First-principles data

r²SCAN run on GeSi3 (Imm2) (remark: without LO-TO splitting) finished: ω_max(Γ) = 499 cm^-1; vs measured: Si0.75Ge0.25 (diamond-type random alloy, Fd-3m): highest zone-centre phonon = 502 cm⁻¹ (film, 300 K, Raman scattering)
LDA run on NbMo (I41/amd) finished: volumetric mass density = 9.822 g/cc, avg. NN distance r_NN = 2.747 Å, length of lattice vector a = 6.346 Å, cell parameter along the c axis = 6.342 Å
PBEsol run on Ti6Ni7Ga16 (Fm-3m), at 3 GPa finished: length of lattice vector a = 11.63 Å, volumetric mass density = 7.657 g/cc, avg. NN distance r_NN = 2.453 Å, minimum first-shell coordination distance d_min of Ni = 2.394 Å, longest Ni–neighbour distance in the first coordination sphere = 2.535 Å, change in cell volume = -2.063 %
PBE run on PtPdNi2Ge4 (Pm) finished: DOS within ~0.2 eV of E_F = 0.306 states/eV per atom